First-principles data

HSE06 predicts that the point defect Se$_{\mathrm{Cl}}$ in NaO$_{2}$Cl (C2/c, no. 15) (1/6 substitution) has a theoretical largest gap near E$_{F}$ of 2.385 eV, a theoretical electronic gap between occupied and empty levels of 2.385 eV, a total spin moment m$_{s}$ of the cell of 1 μB and a maximum atom-resolved spin moment of 0.166 μB.
HSEsol predicts that the point defect Se$_{\mathrm{Sn}}^{0}$ (site 2 of 3) in Sn$_{3}$PtS$_{4}$Se$_{4}$ (P1, no. 1) (periodic cell with 24 atoms) has a theoretical largest gap near E$_{F}$ of 1.283 eV and a theoretical electronic gap between occupied and empty levels of 1.283 eV.
revM06 gives a neutral Te vacancy (site 2 of 2) in SrAl2Te4 (Cccm) (28-atom cell) a theoretical largest gap near E$_{F}$ of 3.010 eV and a theoretical electronic gap between occupied and empty levels of 3.010 eV.
r²SCAN predicts that the point defect Sb$_{\mathrm{Te}}$ (site 2 of 3) in ordered PbSe$_{0.5}$Te$_{0.5}$ (Pm, no. 6) (1/6 substitution) has a theoretical largest gap near E$_{F}$ of 0.634 eV and a theoretical electronic gap between occupied and empty levels of 0.000 eV. In experiments on undoped PbSe0.5Te0.5 (alloy, Fm-3m), the band gap is 0.3 eV (300 K, optical gap).
r²SCAN predicts that Ba$_{2}$AlSiP (P$\bar{1}$, no. 2) has a theoretical largest gap near E$_{F}$ of 0.347 eV and a theoretical electronic gap between occupied and empty levels of 0.347 eV.
HISS gives Fr2SiCl6 (Fm-3m) a theoretical largest gap near E$_{F}$ of 5.474 eV and a theoretical electronic gap between occupied and empty levels of 5.474 eV.
HSE06 predicts that the point defect V$_{\mathrm{Ga}}^{0}$ (site 1 of 3) in Ga$_{3}$Al$_{3}$P$_{4}$As$_{2}$ (P3m1, no. 156) (periodic cell with 48 atoms) (remark: doubtful: the moment doesn't fit the electron count, so bands are partly filled on this k-mesh) has a theoretical largest gap near E$_{F}$ of 1.098 eV, a theoretical electronic gap between occupied and empty levels of 0.000 eV, a total spin moment m$_{s}$ of the cell of 1.5 μB and a maximum atom-resolved spin moment of 0.312 μB.
r2SCANh gives Na$_{4}$Ca$_{2}$Ge$_{2}$ICl$_{11}$ (P1, no. 1) (two widely spaced dopants) a theoretical largest gap near E$_{F}$ of 4.329 eV and a theoretical electronic gap between occupied and empty levels of 4.329 eV.